At the r2SCAN+rVV10 level, LiPt₂S₃ (#186) shows a volume per atom of 19.6 A^3/atom.

According to HSE06 hybrid DFT, Bi₂ScGaO₆ (#146) has a volume per atom of 13.0 A^3/atom.

At the r2SCAN meta-GGA level, BaAg (#221) shows a volume per atom of 34.0 A^3/atom. Measurements on BaAg (Pnma) find a volume of 35.86 Å³/atom (diffraction).

At the r2SCAN+rVV10 level, CaSi₂H₄I₂ (#12) shows a volume per atom of 21.4 A^3/atom.

According to r2SCAN+rVV10, Pb2AcF7 (I4/mmm) has a volume per atom of 15.5 A^3/atom.

According to r2SCAN meta-GGA, Sr₃Ca₂SnS₆ (#1) has a volume per atom of 25.8 A^3/atom.

At the r2SCAN meta-GGA level, CsLa₂CuTeS₃ (#63) shows a volume per atom of 30.0 A^3/atom.

At the r2SCAN meta-GGA level, KZn₂O(BO₃) (#146) shows a volume per atom of 14.2 A^3/atom.

At the r2SCAN meta-GGA level, Sc₂ZrSi₂ (#127) shows a volume per atom of 19.2 A^3/atom.

At the r2SCAN meta-GGA level, NaB₂PO₆ (#4) shows a volume per atom of 10.4 A^3/atom.

At the r2SCAN meta-GGA level, ScV₃O₉ (#155) shows a volume per atom of 17.0 A^3/atom.

According to r2SCAN meta-GGA, MgNi₃B₂ (#180) has a volume per atom of 9.8 A^3/atom.

At the HSE06+D3 level, ordered W₀.₅Mo₀.₅Se₂ (#187) shows a volume per atom of 20.7 A^3/atom.

According to r2SCAN meta-GGA, filled skutterudite CaOs4Sb12 (Im-3) has a volume per atom of 24.2 A^3/atom.

At the HSE06 hybrid DFT level, RbCaSb (#129) shows a volume per atom of 41.3 A^3/atom.

At the r2SCAN+rVV10 level, Cs2YInCl6 (Fm-3m) shows a volume per atom of 35.1 A^3/atom.